DFT results

Crystal  Symmetry  System  Functional  Remark  Result  expt.
Fe3PtNi2  P4/mmm  (110) surface, 3.6 Å film  SevenNet-0 (machine-learned potential)  -  surface energy per unit area 1.63 J m-2  -
Ta2PdNiSi4  Pm  -  r2SCAN  -  density of states within about 0.4 eV of the Fermi energy 0.381 states/eV per atom  -
rhombohedral ScCuOS  R-3m, rhombohedral  (11-20) surface, 9.0 Å thin film  r2SCAN  -  CBM depth below vacuum 3.76 eV  -
Y2PtZn3  Pmm2  neutral Zn vacancy (next to 1 Pt and 2 Zn), 24-atom cell  r2SCAN  -  density of states within about 0.4 eV of the Fermi energy 0.619 states/eV per atom  -
tetragonal lanthanum indium telluride (La4InTe3)  I4/mmm, tetragonal  Pb_In, substitution level 1/4  r2SCAN  -  a-axis length 6.522 Å; lattice parameter c 13.09 Å; mean dopant-site bond length (CN = 6) 3.270 Å; relative change in mean atomic volume 0.200 %  -
tetragonal RhNiCu2 intermetallic  I-4m2, tetragonal  (100) surface, 3.6 Å thin film  PBEsol  -  net spin moment 0.23 μB/atom  -
monoclinic Au5Ag5Al2 intermetallic  C2/m, monoclinic  Hg_Al, substitution level 1/6  SCAN+rVV10  doubtful: it includes the strain energy of another functional's geometry  substitution energy E_sub 1.24 eV  -
orthorhombic Ti3Ru4Al intermetallic  Pmmm, orthorhombic  -  r2SCAN  -  calculated energy band gap 0.00 eV  -
rhombohedral scandium zinc silicide (Sc4Zn3Si)  R-3m, rhombohedral  (10-10) surface, 6.7 Å thin film  HSE06  doubtful: it includes the strain energy of another functional's geometry  surface energy per unit area 1.47 J m-2  -
tetragonal Ba2Ga7Sn intermetallic  P-4m2, tetragonal  neutral Ga_i, 30 atoms/cell  r²SCAN+SOC  -  density of states within about 0.4 eV of the Fermi energy 0.268 states/eV per atom  -
cubic Mo3Ni intermetallic  Pm-3n, cubic  -  PBEsol  -  density of states within about 0.4 eV of the Fermi energy 1.071 states/eV per atom  -
cubic zinc peroxide  -  (110) surface, 5.2 Å thin film  HSE06  -  surface energy per unit area 1.36 J m-2  -
akimotoite (magnesium metasilicate)  -  Fe_Si, substitution level 1/14  PBEsol  -  calculated widest band gap in the vicinity of the Fermi level 1.952 eV; calculated electronic gap between occupied and empty levels 0.239 eV  undoped MgSiO3 (enstatite, Pbca): band gap = 8.8 eV (300 K, normal-incidence specular reflectance)
tetragonal NbVRu2 intermetallic  P4/mmm, tetragonal  (110) surface, 8.2 Å thin film  MS-B86bl  -  vacuum work function 4.53 eV  -
orthorhombic ordered Zr0.5Ti1.5N  Amm2, orthorhombic  -  MS1  doubtful: it includes the strain energy of another functional's geometry  E_f -1.29 eV atom⁻¹  -
ZrPdSn  P63/mmc  -  r²SCAN+D3(BJ)  -  volume per atom 19.0 Å³ per atom  ZrPdSn (F-43m): volume = 21.05 Å³/atom (diffraction)
trigonal Y3PtZn2 intermetallic  P-3m1, trigonal  neutral V_Y (8-fold site), 36 atoms/cell  PBEsol  -  density of states within about 0.4 eV of the Fermi energy 0.653 states/eV per atom  -
WC-type VN  P-6m2  -  PBEsol  -  B0 362 GPa  VN (B1, Fm-3m): bulk modulus = 268 GPa (film on MgO substrate)
orthorhombic magnesium palladium arsenide (MgPd2As)  Pnma, orthorhombic  -  PBEsol  -  volume per atom 16.3 Å³ per atom  -
tetragonal Nb14WZn intermetallic  P4/mmm, tetragonal  neutral Zn_Nb (site 2 of 5), vs. pure elements, 32 atoms/cell  HSE06  doubtful: it includes the strain energy of another functional's geometry  defect formation energy -0.06 eV  -
orthorhombic PtGe2 (platinum digermanide)  Pnnm, orthorhombic  (110) surface, 8.5 Å thin film  HSE06  -  vacuum work function 4.30 eV  -
hexagonal Ca3STe2  P6_3/mmc, hexagonal  -  HSE06  -  calculated minimum vertical band gap 3.265 eV  -
YNb2Al4  I4/mmm  neutral Y-on-Al antisite, 28-atom cell  PBEsol  doubtful: the average over energy may be far from the value at the Fermi level itself, and can even change the other way  density of states within about 0.4 eV of the Fermi energy 0.594 states/eV per atom  -
Mg2Cd2S3Te  P3m1  Se substituting for Te, 1 in 4  PBEsol  -  substitution energy E_sub -0.73 eV  -